An indium dopant on a germanium site in Ti$_4$GeN$_3$ (P6$_3$/mmc, hexagonal) (16.7% In doping) was studied in DFT-r2SCAN, where its a equals 3.008 angstrom, its unit-cell edge length c equals 22.91 angstrom, its mean distance between the dopant and its 12 nearest neighbours equals 2.917 angstrom and its per-atom volume change ΔV/V$_0$ equals 1.139 %.

A neutral vacancy on the aluminum sublattice (site 3 of 3) in Ga$_3$Al$_4$BN$_8$ (Cm, monoclinic) (32-atom supercell, referenced to the pure elements) was studied in DFT (LDA) (remark: doubtful: it includes the strain energy of another functional's geometry), where its energy of formation equals 7.89 eV.

A thin film exposing the (0001) face of Ag$_3$Cu (thickness ≈ 9 Å, Au substituted for the outermost Ag) was studied in TM, where its D(E) averaged from about 0.2 eV below to about 0.2 eV above E$_F$ equals 0.227 states/eV per atom.

Within DFT-HSE06, a (001) film of ZrPdIn2 (about 10 Å thick (on the ordered crystal's own axes), with Ga for the outermost In) is found to have a D(E) averaged from about 0.2 eV below to about 0.2 eV above E$_F$ of 0.444 states/eV per atom.

Sc substituting for Zr (6-fold site) in hexagonal ZrO (P-62m) (16.7% Sc) was studied in DFT-HSE06, where its D(E) averaged from about 0.4 eV below to about 0.4 eV above E$_F$ equals 0.234 states/eV per atom.

Ti$_5$Au$_2$Al (I4/mmm, tetragonal) was studied in DFT-PBEsol, where its lowest ω$_{opt}$(Γ) (< 0 if imaginary) equals 59.13 cm^-1.

the Mg$_4$LaIr$_2$ (100) surface (P4$_2$/mnm, tetragonal) (8.4 Å thick film) was studied in DFT-PBEsol, where its D(E) averaged from about 0.2 eV below to about 0.2 eV above E$_F$ equals 0.437 states/eV per atom.

Within DFT-HSE06, the SrHOBr (11$\bar{2}$0) surface (P6$_3$mc, hexagonal) (6.2 Å thick film) is found to have a theoretical minimum direct band gap of 5.353 eV.

A ruthenium dopant on a silicon site in C40 CrSi$_2$ (P6$_2$22, hexagonal) (site fraction 1/18) was studied in DFT-HSE06, where its substitution energy E$_{sub}$ equals 2.74 eV.

A thin film exposing the (10$\bar{1}$1) face of ZrB$_2$ (thickness ≈ 13 Å, Ta substituted for the outermost Zr) was studied in DFT-PBEsol, where its avg. NN distance r$_{NN}$ equals 2.010 angstrom, its geometric thickness (center to center of the outermost atoms) equals 11.26 angstrom and its distance from a substituent to the closest unsubstituted atom of the slab equals 2.340 angstrom.

The (100) surface of Co4Ni5 (I4/mmm) (3.7 Å film) was studied in r2SCAN+rVV10, where its net magnetization equals 1.34 μB/atom.

Within HISS, the (100) surface of BiSb3Te6 (Imm2) (4.3 Å film) is found to have a theoretical bandgap energy of 0.00 eV. As measured, bulk BiSb3Te6 (alloy, R-3m) has a band gap of 0.17 eV (FTIR absorption edge).